AuIn2 (Fm-3m) by r²SCAN → near-Fermi-level density of states (DOS, window half-width ≈ 0.2 eV) 0.328 states/eV per atom, mean Fermi velocity ⟨v_F⟩ 12.02 10⁵ m/s
WGeSi (I4mm), (110) slab, 4.6 Å film by GGA-PBE (remark: doubtful: it includes the strain energy of another functional's geometry) → surface energy per unit area 1.90 J/m²
cuprous oxide (Pn-3m), F incorporated on the O sublattice, 1 in 8 by SevenNet-0 (machine-learned potential) → substitutional energy 0.29 eV
NbMo (Cmmm) by PET-OMAD-S (machine-learned potential) → E_form -0.06 eV/atom
ordered Hf0.75Zr0.25Se0.25S1.75, ultrathin sheet by PBE0@PBE → conduction band minimum below the vacuum level 4.37 eV
K2FCl (Pma2) by PBE+D3(BJ) → volume 26.7 Å³/atom
TiNiSi2 (Pmn2_1) by GGA-PBEsol → unit cell dimension a 3.785 Å, length of lattice vector b 5.432 Å, c-axis length 4.939 Å, ρ 5.321 g/cm³, mean distance to the closest neighbouring atom 2.399 Å, shortest interatomic contact 2.345 Å
Au (Im-3m) by GGA-PBEsol (remark: doubtful) → ρ 18.84 g/cm³ [measured: Au (fcc, Fm-3m): density 19.32 g/cm³ (273 K)]
β-SbO2 (C2/c), (100) surface, 8.7 Å film by r²SCAN → surface energy per unit area 1.60 J/m²
ZrTi2N3 (C2/m), Hf incorporated on the Zr sublattice, 1 in 5 by GGA-PBE (remark: doubtful) → substitutional energy -0.19 eV
ScCuSi, (10-10) film, about 11 Å thick (on the ordered crystal's own axes) by GGA-PBEsol → vacuum work function 3.22 eV
ordered Hf0.25Zr0.25Ti0.5N (Pmm2), neutral Zr vacancy, 32-atom cell, from the pure elements by PET-OMat-S (machine-learned potential) → defect formation enthalpy ΔH_f 3.43 eV
ε-manganese, (0001) slab, 8.0 Å film by GGA-PBEsol (remark: doubtful) → vacuum work function 5.14 eV [measured: Mn (I-43m): work function 4.14 eV (contact potential)]
Nb3Te4 (P63/m) by optB88-vdW → calculated energy gap 0.00 eV [measured: band gap 0 eV (Nb3Te4 type, a metal, no gap)]
NbSnS4 (C2/m), ultrathin sheet, 1 layer by optB88-vdW → near-Fermi-level density of states (DOS, window half-width ≈ 0.2 eV) 0.458 states/eV per atom
indium monosulfide (P6_3/mmc), ultrathin sheet, 1 layer by LDA (remark: doubtful: it includes the strain energy of another functional's geometry) → E_form -0.59 eV/atom
NbSeBr (F-43m), (001) surface, 15.5 Å film by GGA-PBE (remark: doubtful: it includes the strain energy of another functional's geometry) → surface energy per unit area 0.08 J/m²
TaMoSe4 (C2/m), ultrathin sheet, 2 layers by PBE+D3(BJ) → energy of cleavage 0.62 J/m²
CoNiSi4 (R-3m), Ge incorporated on the Si sublattice (4-fold site), 1 in 16 by GGA-PBEsol → near-Fermi-level density of states (DOS, window half-width ≈ 0.4 eV) 0.199 states/eV per atom
ordered In0.5Al0.5P0.5Sb0.5 (P3m1) by GGA-PBEsol → unit cell dimension a 4.248 Å, c-axis length 6.967 Å
PdAu (P2/m), (001) surface, 11.5 Å film by GGA-PBE (remark: doubtful) → near-Fermi-level density of states (DOS, window half-width ≈ 0.2 eV) 0.717 states/eV per atom
Fe2PtNiB2 (Fmm2) by GGA-PBE → calculated energy gap 0.00 eV
HfSi2, (001) film, about 9 Å thick, with Zr for the outermost Hf by r²SCAN → vacuum work function 4.32 eV
ordered SnS0.5Se1.5 (Cm), ultrathin sheet, 2 layers by PBE+D3(BJ) (remark: doubtful) → ionization energy 5.92 eV
WMo3Se2Te6, neutral Mo vacancy (next to 2 Mo, 1 Se and 5 Te) in a sheet, 24-atom cell, from the pure elements by rVV10 → defect formation enthalpy ΔH_f 2.12 eV
Sn3SiGe2C6 (Cm) by GGA-PBE → average ε_∞ 9.060
Zn4ZrSb2As2 (P4/mmm), Hf incorporated on the Zr sublattice, 1 in 4 by GGA-PBEsol → near-Fermi-level density of states (DOS, window half-width ≈ 0.4 eV) 0.293 states/eV per atom
ordered GaP0.5Sb0.5 (R3m), (11-20) slab, 8.1 Å film by LDA → ionization energy 5.04 eV
α-silicon nitride (P31c), neutral Si vacancy (site 2 of 2), 28-atom cell by GGA-PBEsol → calculated largest spacing between adjacent energy levels near the Fermi level 3.433 eV, calculated occupied-unoccupied gap 0.000 eV [measured: undoped Si3N4 (P31c): optical gap 5.6 eV (powder, diffuse reflectance edge)]
ScCu2InO4 (P-3m1), neutral In vacancy, 32-atom cell by GGA-PBEsol → mean outward NN displacement Δr around the defect 0.177 Å, largest displacement of a host atom 0.302 Å
RhPt2 (P-3m1), Pd incorporated on the Rh sublattice, under +1.5% of biaxial strain in the (0001) plane ({111} on the underlying cubic axes), 11.1% Pd by GGA-PBE → near-Fermi-level density of states (DOS, window half-width ≈ 0.4 eV) 1.668 states/eV per atom
thorium diantimonide, film with its surfaces parallel to the (100) planes, about 9 Å thick, with P for the outermost Sb by LDA (remark: doubtful) → near-Fermi-level density of states (DOS, window half-width ≈ 0.2 eV) 0.668 states/eV per atom